r²SCAN+D3(BJ) predicts that Pt4S3Se3Te2 [P1, no. 1] has a near-Fermi-level density of states (DOS, window half-width ≈ 0.4 eV) of 0.258 states/eV per atom. BEEF-vdW gives Sr2Ni4SiGe [P21/m, no. 11] a near-Fermi-level density of states (DOS, window half-width ≈ 0.4 eV) of 0.498 states/eV per atom. HSE06 hybrid DFT gives the Ge3C (010) surface [Imm2, no. 44] (film 11.8 angstroms in thickness) a calculated energy gap of 0.00 eV. r2SCAN meta-GGA predicts that 3C-SiC [F-43m] has a lattice parameter a of 4.356 angstrom. In the lab, it shows a = 4.36 Å (3C, 300 K). HSE06 hybrid DFT gives a neutral Ba-site vacancy in BaMg2As2O8 [R-3, no. 148] (52-atom supercell) a calculated largest energy gap near the Fermi level of 4.997 eV, a calculated occupied-unoccupied gap of 0.000 eV, a total spin moment per cell of 2 μB and a highest spin magnetic moment among all atomic sites of 0.238 μB. EV93 predicts that Zn substituting for Ga in Co3GaAl3 [R-3m] (1 in 4) has a near-Fermi-level density of states (DOS, window half-width ≈ 0.4 eV) of 0.492 states/eV per atom, a spin polarization ratio near the Fermi energy of 16.35 %, a total spin moment per cell of 3.061 μB and a highest spin magnetic moment among all atomic sites of 0.287 μB. DFT (PBEsol) predicts that a neutral Cu vacancy (next to 3 Ag and 9 Cu) in Ag3Cu2Al3 [P3m1] (32-atom cell, from the pure elements) has a defect formation energy of 0.87 eV. r2SCAN meta-GGA predicts that Ru2RhCo2Al5 [Pm, no. 6] has a volume of 12.5 A^3/atom. DFT-LDA predicts that Au on the Cu site in Ir4CuAl5 [P4/mmm, no. 123] (1/4 substitution) (remark: doubtful: it includes the strain energy of another functional's geometry) has a ΔE_sub of 0.06 eV. HSE06 hybrid DFT predicts that the Sc5PtAu4 (101) surface [P4/mmm, no. 123] (film 13.2 angstroms in thickness) has a calculated energy gap of 0.00 eV. optB86b-vdW gives Pd4Ga3Ge [R3, no. 146] a near-Fermi-level density of states (DOS, window half-width ≈ 0.4 eV) of 0.242 states/eV per atom. HSE06 hybrid DFT predicts that InGa3P2As2 [Amm2, no. 38] has a calculated largest energy gap near the Fermi level of 1.346 eV and a calculated occupied-unoccupied gap of 1.346 eV. PBEsol+DMFT gives TaMoO4 [Cmmm, no. 65] a maximum dynamically screened moment of a d shell in the paramagnetic state of 1.121 μB, a largest instantaneous d-shell magnetic moment of 1.946 μB and a quasiparticle mass enhancement 1/Z of 2.198. r2SCAN meta-GGA gives Cu2ZnGeS2Te2 [P1, no. 1] an optical absorption threshold at 10 per micron of 1.316 eV, a reflectance at 589 nm of 28.73 %, a RI at 589 nm of 3.074, an absorption index k at 589 nm of 0.810, a RI at 193 nm of 2.039 and an absorption index k at 193 nm of 2.102. r2SCAN meta-GGA predicts that Zr5Te4 [I4/m] has a lattice parameter a of 10.86 angstrom and a unit cell dimension c of 3.880 angstrom. Experiment gives it a = 10.766, c = 3.842 Å (293 K, diffraction). r²SCAN+SOC predicts that Cu on the Zn site in Rh2ZnSn4 [R-3m, no. 166] (1/4 substitution) has a near-Fermi-level density of states (DOS, window half-width ≈ 0.4 eV) of 0.400 states/eV per atom. HSE06+D3(BJ) predicts that a 2D slab of TiCl2 [R3m, no. 160] (1-layer) has an electron effective mass of 1.57 m_0. DFT-LDA gives CoIn2 [I4/mcm, no. 140] (remark: doubtful: it includes the strain energy of another functional's geometry) a formation energy of -0.07 eV per atom. DFT (PBEsol) predicts that the (100) surface of CsGaBr4 [Pnma] (12.2 Å film) has an electron affinity of 3.36 eV. r2SCAN meta-GGA gives a neutral Bi-site vacancy in CsNa2Bi [Pmmn, no. 59] (32-atom supercell) a mean outward NN displacement Δr around the defect of 0.013 angstrom and a maximum host-atom displacement of 0.340 angstrom. r2SCAN meta-GGA predicts that a neutral Te-on-Cd antisite (site 3 of 7) in Cd7ZnSeTe7 [R3m] (48-atom cell, from the pure elements) has a defect formation energy of 2.55 eV. PET-OMat-S (machine-learned potential) predicts that the FeNi4 (100) surface [C2/m, no. 12] (film 7.1 angstroms in thickness) has a surface formation energy of 2.43 J m⁻². HSE12 gives Ta12Cr [R-3m, no. 166] a calculated energy gap of 0.00 eV. MACE-MPA-0 (machine-learned potential) gives Bi on the Sb site (next to 4 Ga) in GaAlAsSb [P3m1, no. 156] (1/9 substitution) a ΔE_sub of 0.48 eV.